Compound, Symmetry, System, measured, Functional, Remark, Volume per atom [Å^3/atom]
MnIrCoGe, "F-43m, No. 216", -, -, DFT-PBEsol, -, 12.7
PtCu3, Pmm2, -2% uniaxial strain along [010], -, MEAM (force field), doubtful: it relaxed to a cell whose proportions differ from the given one's by over 8%, 12.7
Cu2In3Sb2, "C2/m, No. 12", -, -, PET-MAD-S 1.6 (machine-learned potential), -, 22.2
ScZnGa, "P-62m, No. 189", -, -, DFT-r2SCAN, -, 17.3
W18O49, "P2/m, No. 10", -, volume = 13.13 Å³/atom (diffraction), PET-MAD-S 1.6 (machine-learned potential), -, 13.1
InGa4Al2Sb7, "R3m, No. 160", -4.5% isotropic strain within the (0001) plane, -, DFT-PBEsol, -, 27.8
ScNi2, Fd-3m, +1% uniaxial strain along [001], unstrained ScNi2 (Fd-3m): volume = 13.84 Å³/atom (diffraction), PET-OMAD-S (machine-learned potential), -, 13.2
In2Al5As4P3, R3m, at 0.5 GPa, -, DFT-HSE06, -, 23.1
Fe5Co3B8, Cm, -, -, PET-OMat-S (machine-learned potential), -, 7.9
CaSnTeO6, "P312, No. 149", uniaxial strain ∥ [1-100]: +1%, -, SG4, -, 13.6
NaLiCoS2, Cm, -, -, DFT-r2SCAN, -, 17.6
Ta2MoCoIr2Si3, "Amm2, No. 38", -, -, MACE-MPA-0 (machine-learned potential), -, 14.0
Ta12NiRh3, "Fm-3, No. 202", -, -, PET-OMat-S (machine-learned potential), -, 17.0
GdRuGe2, "P21/m, No. 11", -, -, DFT-PBEsol, -, 19.1
Ga4AlP3Sb2, "Imm2, No. 44", -, -, DFT-r2SCAN, -, 23.5
TiCr5Ga2, "P-4m2, No. 115", uniaxial strain ∥ [100]: +3%, -, DFT-r2SCAN, -, 12.6
Ag9Zn, "Pmmm, No. 47", -, -, DFT-HSE06, -, 17.4
TiAg2Al, "Fm-3m, No. 225", -, -, MS2, -, 16.3
Zr2Sn3Se10, "C2/m, No. 12", uniaxial strain ∥ [010]: -0.8%, -, rev-vdW-DF2, -, 26.0
AgPb2As3, Cc, -, -, DFT-r2SCAN, -, 29.8
Fe2S3, "P-31c, No. 163", -, -, DFT-HSE06, -, 15.2
Cs2LaInI6, "P4/mmm, No. 123", -, -, DFT-PBEsol, -, 51.4
ErAuAg, I4mm, -, -, MACE-MPA-0 (machine-learned potential), -, 20.9
Sb3Ga3N5As, "P3m1, No. 156", under 2 GPa, -, r2SCAN+D3(BJ), -, 16.6